First-principles data

## NiAlW2 (Pmm2)
GGA-PBEsol results
computed band gap: 0.0 eV

## CoYC (P4_2/mmc)
MACE-MPA-0 (machine-learned potential) results
atomic volume: 15 Å^3/atom

## fluorite-type Sn2Pt (Fm-3m), (110) biaxial strain, ε_∥ = +2.4%, ε_⊥ = 0
OFR2 results
mean density of states in a window of roughly ±0.2 eV centred on E_F: 0.362 states/eV per atom
mean Fermi velocity ⟨v_F⟩: 8.699 10⁵ m/s
energy difference ΔE with respect to the unstrained lattice: 18.16 meV/atom
direction-averaged in-plane stress σ_ip (positive for tension): 5.221 GPa

## VAsP (C2/m)
revTPSS results
remark: doubtful: it includes the strain energy of another functional's geometry
ΔH_f: -0.5 eV atom⁻¹

## GaTi4Si (I422)
GGA-PBEsol results
remark: without LO-TO splitting
maximum zone-center phonon frequency (no LO-TO splitting): 403 cm-1

## Al3As2Sb (P3m1), P = 2 GPa
r²SCAN results
lattice constant a: 4.081 Å
c-axis length: 20.23 Å
theoretical density: 4.013 g/cm³
average nearest-neighbor distance ⟨d_NN⟩: 2.483 Å
minimum first-shell distance around Sb: 2.572 Å
maximum first-shell bond length around antimony: 2.644 Å

## Hf2LaBaO6 (P4/mmm)
HSE results
atomic volume: 14 Å^3/atom

## InHg2AgTe2Se2 (Fmm2)
r²SCAN results
Γ-point frequency of the computational cell's topmost phonon branch: 189.3 cm-1
mixing energy relative to AgHg2InSe4 and AgHg2InTe4 in the I-42m structure: 11.73 meV/atom

## AgScO2 (P63/mmc)
rSCAN results
computed band gap: 2.6 eV
observed: AgScO2 (R-3m): optical gap = 3.8 eV (powder, diffuse reflectance)

## WBaSe4 (I4_1/amd)
GGA-PBEsol results
remark: doubtful
orientationally averaged electronic relative permittivity ε_r,∞: 5.955
mean long-wavelength refractive index: 2.440

## GaZn2SrSi (I4mm), uniaxial strain ε = +2.4% along [100]
HSE results
remark: without LO-TO splitting
maximum zone-center phonon frequency (no LO-TO splitting): 313 cm-1

## Pt2MoS6 (C2/m)
HISS results
maximum local spin moment: 1.600 Bohr magnetons

## V2CPb (P63/mmc)
GGA-PBEsol results
elastic stiffness c33: 224.7 GPa
elastic stiffness c44: 67.27 GPa
VRH Poisson's ratio: 0.279
longitudinal acoustic velocity (polycrystalline average): 4.979 km s⁻¹
transverse elastic wave velocity in the polycrystal: 2.755 km s⁻¹
Debye temperature Θ_D from the average sound velocity: 379.7 K

## BTeF (P3m1)
r²SCAN+rVV10 results
remark: doubtful
directionally averaged hole effective mass (harmonic mean): 0.261 m0

## AlCuYCa (F-43m)
GGA-PBEsol results
bulk modulus: 57 GPa

## AgRbO2 (Cmcm)
LDA results
computed band gap: 1.0 eV

## Zn6Ta2Sc (P6/mmm)
PET-OMat-S (machine-learned potential) results
atomic volume: 16 Å^3/atom

## GaPd2Mg6 (P-3m1)
r²SCAN results
theoretical density: 4.383 g/cm³
average nearest-neighbor distance ⟨d_NN⟩: 2.731 Å
lattice constant a: 4.635 Å
c-axis length: 8.722 Å
average nearest-neighbor distance at the 8-coordinate Ga site: 2.780 Å

## Al3PdCo2 (P-3m1)
r²SCAN+SOC results
net spin moment: 0.3 μB/atom

## Cr4TaTi (F-43m)
MACE-MPA-0 (machine-learned potential) results
atomic volume: 14 Å^3/atom

## ferroelectric LN, uniaxial strain ε = +2.4% along [0001]
r²SCAN results
mean transverse normal strain: -0.577 %

## Bi2S2Se (Immm)
GGA-PBEsol results
remark: doubtful
CBM effective mass: 0.16 m0

## KPN2 (Fd-3m)
GAM results
remark: without LO-TO splitting
maximum zone-center phonon frequency (no LO-TO splitting): 1308 cm-1

## BNbO4 (F-43m)
LDA results
ε(0): 5

## NbTaSi (Fmmm)
WC results
mean density of states in a window of roughly ±0.2 eV centred on E_F: 0.638 states/eV per atom

## Cu4LiRh (F-43m)
PET-MAD-S 1.6 (machine-learned potential) results
longitudinal acoustic velocity (polycrystalline average): 5.127 km s⁻¹
transverse elastic wave velocity in the polycrystal: 2.772 km s⁻¹
Debye temperature Θ_D from the average sound velocity: 396.7 K

## GaPd2Mg (P4/mmm)
HSE results
bulk modulus: 127 GPa

## Zn2Cd2SSe2Te (Amm2)
r²SCAN results
remark: without LO-TO splitting
maximum zone-center phonon frequency (no LO-TO splitting): 253 cm-1

## Al2ZnCu2Se5 (Cm)
r²SCAN results
lowest Γ-point phonon frequency excluding acoustic modes (imaginary reported as negative): 50.48 cm-1

## In2Zn2NiPdZr2 (P-4m2)
GGA-PBEsol results
computed band gap: 0.0 eV

## In2PN (P3m1)
r²SCAN+SOC results
atomic volume: 20 Å^3/atom

## InCdTlI6 (P312)
LDA results
remark: doubtful: it relaxed to a cell whose proportions differ from the given one's by over 8%
CBM effective mass: 0.55 m0